First-principles data

LiAg$_{2}$MoO$_{3}$F$_{3}$ [No. 146] by r²SCAN -> volume per atom 13.1 Å³/atom
Ta$_{5}$W$_{3}$ [No. 229] by PBEsol -> volume per atom 16.8 Å³/atom
HgI [No. 139], (001) biaxial strain, ε = -2% by r2SCAN+D3(BJ) -> volume per atom 34.6 Å³/atom [experiment: unstrained HgI (I4/mmm): volume 35.39 Å³/atom (diffraction)]
K$_{2}$TaBr$_{6}$ [No. 225] by MACE-MPA-0 (machine-learned potential) -> volume per atom 34.3 Å³/atom
Pd$_{8}$SbP$_{2}$ [No. 12] by LDA -> volume per atom 14.8 Å³/atom
BaSn$_{2}$O$_{3}$ [No. 15], pressure: 2 GPa by MACE-MPA-0 (machine-learned potential) -> volume per atom 21.0 Å³/atom
C$_{6}$H$_{18}$Cr$_{2}$N$_{12}$ [No. 148] by r2SCAN+rVV10 -> volume per atom 10.0 Å³/atom
C$_{6}$N$_{12}$O$_{16}$ [No. 14], pressure: 1 GPa by HSE06+D3 -> volume per atom 11.3 Å³/atom [experiment: C6N12O16 (P21/c) at ambient pressure: volume 12.14 Å³/atom (298 K, diffraction)]
MgSn$_{4}$Te$_{5}$ [No. 87] by SOGGA -> volume per atom 29.6 Å³/atom
YbCo$_{2}$Ga$_{2}$ [No. 139] by PBEsol -> volume per atom 15.5 Å³/atom
In$_{2}$SnO [No. 194] by HSE06 -> volume per atom 20.6 Å³/atom
Cd$_{3}$AsCl$_{3}$ [No. 6] by PET-OMAD-S (machine-learned potential) -> volume per atom 31.0 Å³/atom [experiment: Cd3AsCl3 (Pnma): volume 26.93 Å³/atom (diffraction)]
ordered Hf$_{0.8}$Zr$_{0.2}$Se$_{1.6}$Te$_{0.4}$ [No. 156], pressure: 6 GPa by rev-vdW-DF2 -> volume per atom 22.8 Å³/atom
Ti$_{2}$PtNiCu$_{2}$Al$_{2}$ [No. 115] by r²SCAN -> volume per atom 13.6 Å³/atom
Ir$_{3}$Mg$_{4}$ [No. 166] by LDA -> volume per atom 15.8 Å³/atom
Ir$_{4}$CuAuZn$_{6}$ [No. 12], C2/m site ordering by r2SCAN+SOC -> volume per atom 13.7 Å³/atom
Bi$_{3}$S$_{3}$O$_{2}$ [No. 139] by PET-OMAD-S+D3(BJ) (machine-learned potential) -> volume per atom 19.6 Å³/atom [experiment: volume 20.31 Å³/atom (diffraction)]
tetragonal urea (CH$_{4}$N$_{2}$O), pressure: 3 GPa by rVV10 -> volume per atom 8.0 Å³/atom [experiment: CH4N2O (P-421m) at ambient pressure: volume 9.11 Å³/atom (293 K, diffraction)]
NaCl-type GaTe, pressure: 6 GPa by r²SCAN -> volume per atom 23.0 Å³/atom [experiment: GaTe (C2/m) at ambient pressure: volume 29.94 Å³/atom (diffraction)]
TiAu$_{4}$ [No. 87], (001) biaxial strain, ε = +1% by r²SCAN -> volume per atom 17.0 Å³/atom
La$_{4}$GeAsTe$_{2}$ [No. 10] by HSE06 -> volume per atom 32.0 Å³/atom
simple cubic BaBiO$_{3}$, pressure: 6 GPa by PBEsol -> volume per atom 15.9 Å³/atom [experiment: BaBiO3 (C2/m) at ambient pressure: volume 16.51 Å³/atom (diffraction)]
TiBi2ScO6 [R3] by MACE-MPA-0 (machine-learned potential) (remark: doubtful: it relaxed to a cell whose proportions differ from the given one's by over 8%) -> volume per atom 13.6 Å³/atom
LuTiNO$_{2}$ [No. 74] by PBEsol -> volume per atom 11.1 Å³/atom